## Bi3Y4Sb in Pm-3m, #221, +3% shear strain between [110] and [001]
DFT-PBE results
remark: without LO-TO splitting
highest phonon wavenumber at q = 0 (without LO–TO splitting): 150 1/cm

## AlTi6SiC4 in P-6m2, #187, -2.25% biaxial strain in the (0001) plane, other dimensions held
DFT-PBEsol results
electronic density of states near the Fermi level (within about 0.4 eV): 0.313 states/eV per atom
average in-plane normal stress (+ tensile, − compressive): -11.48 GPa

## B2 ZnAu in Pm-3m, #221
SevenNet-l3i5 (machine-learned potential) results
V/N: 16.3 A^3/atom
measured: volume = 16.23 Å³/atom (diffraction)

## In2AgIrBa in I4mm, #107
PET-MAD-S 1.6 (machine-learned potential) results
remark: without LO-TO splitting
highest phonon wavenumber at q = 0 (without LO–TO splitting): 162 1/cm

## TlLiF4 in R-3m, #166
SevenNet-0 (machine-learned potential) results
min. optical phonon freq. at Γ (imag. as negative): -163.2 1/cm

## V2MnAuO7 in C2, #5
PET-OMat-S (machine-learned potential) results
min. optical phonon freq. at Γ (imag. as negative): 82.45 1/cm

## Sn3La5 in P63/mcm, #193, +3% biaxial strain in the (10-10) plane
MACE-MPA-0 (machine-learned potential) results
V/N: 35.1 A^3/atom

## Hf3Ge3N8 in R3, #146
SevenNet-0 (machine-learned potential) results
C44: 46.13 GPa
VRH Poisson's ratio: 0.382
longitudinal sound velocity vl (polycrystalline): 5.295 km s⁻¹
vt (polycrystal): 2.310 km s⁻¹
Debye characteristic temperature from elastic data: 324.8 K

## Bi3SbSeTe5 in Cm, #8
PET-OMat-S+D3(BJ) (machine-learned potential) results
formation energy per atom: -0.22 eV/atom

## MgAlInO4 in R3m, #160, +4.5% shear strain between [11-20] and [0001]
r2SCAN+D3(BJ)-ATM results
remark: doubtful
hole effective mass (harmonic mean over directions): 2.161 m_e

## indium antimonide-I, +1% biaxial strain in the (111) plane
DFT-PBE results
a-axis length: 6.667 angstrom
ρ: 5.303 g/cm^3
mean nearest-neighbor separation: 2.876 angstrom
d_min(Sb–first shell): 2.876 angstrom
maximum first-shell bond length around antimony: 2.891 angstrom
perpendicular strain ε⊥ along the (111) normal: -0.590 %
measured: unstrained InSb (F-43m): density = 5.76 g/cm³ (solid at its melting point); unstrained InSb (zincblende, F-43m): a = 6.46 Å (single crystal, 300 K)

## ZrHf2S3Se3, two-dimensional (2D) nanosheet
DFT (LDA) results
ionization energy: 5.83 eV